HgHCO3 (C2/m) was studied in HSE06+D3, where its theoretical least direct gap equals 5.01 eV, its density equals 5.17 g/cm³ and its energy above competing phases equals -18 meV/atom.
When Li2O2 (P63/mmc) is measured, the optical gap is 3.0 eV (powder, 295 K, UV/Vis diffuse reflectance) and the density is 2.31 g/cm³. Within HSE06, hexagonal Li2O2 is found to have a theoretical least direct gap of 4.68 eV and a density of 2.38 g/cm³.
Within HSE06, CdPtF6 (R-3, no. 148) is found to have a theoretical least direct gap of 4.45 eV.
Within HSE06, Sr2AtIF2 (P4mm) is found to have a theoretical least direct gap of 4.68 eV.
Within HSE06, ZnAl3ZrN5 (R3m, no. 160) is found to have a theoretical least direct gap of 3.18 eV.
Within HSE06, anti-Ruddlesden–Popper Ba4As2O (I4/mmm, no. 139) is found to have a theoretical least direct gap of 1.24 eV.
Na2UO4 (Cmmm, no. 65) was studied in HSE06, where its theoretical least direct gap equals 4.02 eV.
RaBaTi2O6 (R3m, no. 160) was studied in HSE06, where its theoretical least direct gap equals 4.19 eV.
KCO2(NO3) (P1, no. 1) was studied in HSE06, where its theoretical least direct gap equals 5.58 eV.
Experiment gives MgGeO3 (Pbca) an optical gap of 5.68 eV (polycrystal, 295 K, diffuse reflectance). MgGeO3 ilmenite was studied in HSE06, where its theoretical least direct gap equals 6.14 eV.
AgTmTe2 (P-421m) was studied in HSE06 (remark: 4f levels left out), where its theoretical least direct gap equals 1.43 eV.
Within r²SCAN+rVV10, Li2ThCl6 (P312) is found to have a theoretical least direct gap of 5.06 eV.